DFT results

r2SCAN predicts that Ag12 Bi1 In3 (Im-3m) (-2.4% uniaxial strain along [001]) has a volume of 19 Å³ per atom.
EAM (force field) predicts that W (Fm-3m) has a volume of 18 Å³ per atom. When W (Im-3m) is measured, the volume is 15.85 Å³/atom (diffraction).
HSE06 gives Ni1 Pt2 Rh3 (P3m1) (remark: not the ground state; doubtful) a volume of 14 Å³ per atom.
r2SCAN predicts that As1 B1 In3 P3 (Amm2) has a volume of 23 Å³ per atom.
MACE-MPA-0 (machine-learned potential) predicts that Ag3 In1 O8 P2 (C2/m) has a volume of 13 Å³ per atom.
PBEsol gives Ni1 Pd2 (Pnma) (spins alternating (010) planes) a volume of 13 Å³ per atom.
r2SCAN gives Cu2ZnSnSe4 (I-42m) a volume of 23 Å³ per atom. Experiment gives it a volume of 22.93 Å³/atom (diffraction).
HSE06 predicts that Au4 Ti1 (C2/m) has a volume of 17 Å³ per atom.
PBEsol gives ordered Mg0.5Cd0.5O (P4/mmm) a volume of 12 Å³ per atom.
LDA predicts that KGaS2 (potassium thiogallate) (I-42d) has a volume of 24 Å³ per atom.
PET-OMat-S (machine-learned potential) gives Co6 Nb4 Ta3 (R-3m) a volume of 14 Å³ per atom.
PET-OMat-S (machine-learned potential) gives Ca1 Nb2 S6 (C2/m) a volume of 25 Å³ per atom.
EAM (force field) gives Co3Ag4Cu (P2/m) a volume of 14 Å³ per atom.
r2SCAN gives Ge1 Na2 S1 Se2 (Cmc21) a volume of 27 Å³ per atom.
N12 predicts that Ir2 Sn1 (Pnma) has a volume of 16 Å³ per atom.
r2SCAN gives Co1 Nb2 Zn1 (P4/mmm) a volume of 15 Å³ per atom.